Formula	Symmetry	Case	Method	Remark	Result	measured
Ru3Ni	P4/mmm	-	PBEsol	-	density of states within about 0.2 eV of the Fermi energy 1.345 states/eV per atom; ⟨v_F⟩ 3.853 10⁵ m/s	-
Na3SbF6	R3	-	r2SCAN	-	formation energy -2.81 eV atom⁻¹	-
Sn2N2BrI	Pmm2	-	rev-vdW-DF2	-	formation energy -0.19 eV atom⁻¹	-
Ba2Fe2OSe2H2	I4/mmm	-	CHGNet 0.3.0 (machine-learned potential)	-	atomic volume 19.4 Å³ per atom	-
ordered Hf0.75Ti0.25Pd3	P-3m1	-	MS-PBEl	-	density of states within about 0.4 eV of the Fermi energy 0.205 states/eV per atom	-
Pt2TaMg	Fm-3m	-	MACE-MPA-0 (machine-learned potential)	-	formation energy -0.62 eV atom⁻¹	-
silver tetracyanoborate (AgBC4N4)	P-43m	at a pressure of 1.5 GPa	GLLB-SC	doubtful: the differences between the cells may be largely numerical noise or rounding	conduction-band effective mass 3.08 mₑ	-
Zn3CoMg2	R-3m	-	AM05	doubtful: it includes the strain energy of another functional's geometry	formation energy -0.15 eV atom⁻¹	-
Pb4AtI7	Cm	-	HSE12	-	conduction-band effective mass 0.32 mₑ	-
Co3Si	P6_3/mmc	+3% uniaxial deformation along [1-100], cell otherwise fixed	r2SCAN+rVV10	-	density of states within about 0.2 eV of the Fermi energy 0.953 states/eV per atom; E_strain 12.94 meV atom⁻¹; uniaxial stress σ (positive in tension) 13.21 GPa	-
Sc6TeO12	R-3	at a pressure of 8 GPa	PBEsol	-	median ħω of optical transitions 8.213 eV	-
MgZn5O6	C222	-1.6% biaxial strain in the (010) plane	r2SCAN	-	lattice parameter along the a axis 4.484 angstrom; lattice constant b 14.00 angstrom; lattice parameter c 4.495 angstrom; density 5.262 g/cm^3; avg. NN distance r_NN 1.965 angstrom; distance from oxygen to the closest atom in its first coordination shell 1.955 angstrom	-
In2Si2O7	C2/m	+2% uniaxial strain along [001]	MACE-MPA-0 (machine-learned potential)	-	atomic volume 12.5 Å³ per atom	unstrained In2Si2O7 (C2/m): volume = 11.89 Å³/atom (300 K, diffraction)
Pt5Cu	Cmmm	on the lattice of Pt5Au	r2SCAN	-	density of states within about 0.2 eV of the Fermi energy 1.030 states/eV per atom	-
YbCsO2	R-3m	-	SCAN+rVV10	4f levels left out	calculated lowest direct bandgap 3.146 eV	-
Al8Cr	I4/mmm	-	optB86b-vdW	-	magnetic moment per atom 0.26 μB/atom	-
Ta3Hf4	I4/mmm	-	HSE06	-	density of states within about 0.2 eV of the Fermi energy 1.208 states/eV per atom	-
Sn4Cu3Au	C2/m	-	PET-MAD-S 1.6 (machine-learned potential)	-	atomic volume 19.8 Å³ per atom	-
MnAlBSnO6	R3	-	TASK	-	magnetic moment per atom 0.50 μB/atom	-
ordered Cd0.5Mg0.375Zn0.125S0.25Te0.75	Cm	under +1.5% shear between [010] and [100]	vdW-DF-C09	-	hole effective mass m_h* harmonically averaged over directions 0.301 mₑ	-
bismuth(III) telluride (Bi2Te3)	P-3m1	(0001) plane strained biaxially by -2%	LDA	-	hole effective mass m_h* harmonically averaged over directions 0.446 mₑ	unstrained Bi2Te3 (R-3m): hole mass = 0.21 m_e (300 K)
C6H4N2S4	P2_1/c	-	rVV10	doubtful	lattice parameter along the a axis 5.648 angstrom; lattice parameter c 11.77 angstrom	-
CdPbSe2	P3m1	-	r2SCAN	doubtful	hole effective mass m_h* harmonically averaged over directions 0.639 mₑ	-
BClBrI	P2_1/m	(010) plane strained biaxially by +0.5%	HSE06+D3	-	calculated lowest direct bandgap 4.721 eV	-
ordered Hf0.5Zr0.5Ta0.5Nb0.5Sn	Ama2	-	r2SCAN+SOC	-	density of states within about 0.4 eV of the Fermi energy 0.528 states/eV per atom; energy relative to the ordered C2 structure -0.572 meV atom⁻¹	-
ZrMgAg2SeS3	Pm	-	PBEsol	doubtful	mean electronic dielectric constant ε_∞ 10.14; static refractive index n(0) averaged over directions 3.185	-
CuScOTe	P4/nmm	-	r2SCAN	-	density 6.201 g/cm^3; avg. NN distance r_NN 2.389 angstrom; lattice parameter along the a axis 3.801 angstrom; lattice parameter c 9.346 angstrom; Sc-site bond length averaged over the 4 nearest neighbours 2.128 angstrom	-
MgCdO2	P4/nmm	-	r2SCAN	-	formation energy -2.02 eV atom⁻¹	-
PtVNb2	P4_2/mmc	spin-unpolarized	HSEsol	-	calculated bandgap energy 0.00 eV	-
PtSnZrS6	P3m1	(0001) plane strained biaxially by +1%	rev-vdW-DF2	-	atomic volume 21.4 Å³ per atom	-
ZrICl	P-1	-	rVV10	-	atomic volume 27.8 Å³ per atom	-
ordered Si0.5Sn0.5	F-43m	(111) plane strained biaxially by +1.5%	SCAN0	-	atomic volume 27.2 Å³ per atom	-